Computed values

Crystal; Symmetry; expt.; Functional; Remark; Volume [Å³ per atom]
ordered Zn0.25Cd0.75O; P-43m; -; SevenNet-0 (machine-learned potential); -; 15.8
NaLaZr2O6; I-42m; -; MACE-MPA-0 (machine-learned potential); -; 14.0
DyGa2; P6/mmm; volume 20.70 Å³/atom (diffraction); GGA-PBE; -; 21.8
AlInS3; R3c; -; GGA-PBEsol; -; 19.3
wurtzite GaN; P6_3mc; volume 11.52 Å³/atom (diffraction); WC; -; 11.5
Cd3STe2; P31m; -; PET-OMat-S+D3(BJ) (machine-learned potential); -; 31.3
CdZnGeO4; Pmc2_1; -; MACE-MPA-0 (machine-learned potential); -; 11.2
Cd2As3P; C2; -; GGA-PBEsol; -; 23.8
Si7Ge; P-43m; -; AM05; -; 20.7
RuCo5; P2/m; -; PET-OMat-S (machine-learned potential); -; 11.4
tetrataenite (NiFe); -; volume 11.49 Å³/atom (diffraction); GGA-PBEsol; -; 10.8
Hf2Au; I4/mmm; volume 20.19 Å³/atom (diffraction); r²SCAN; -; 20.3
ordered Al0.25In0.75Se; P1; -; rVV10; -; 27.4
K4ZnP2; R-3m; volume 34.53 Å³/atom (diffraction); PBEsol+D3(BJ); -; 30.8
Zr2NbN3; P-3m1; -; SevenNet-0 (machine-learned potential); -; 11.9
Fe2CoAl; P4/mmm; -; MACE-MPA-0 (machine-learned potential); doubtful: it relaxed to a cell whose proportions differ from the given one's by over 8%; 11.9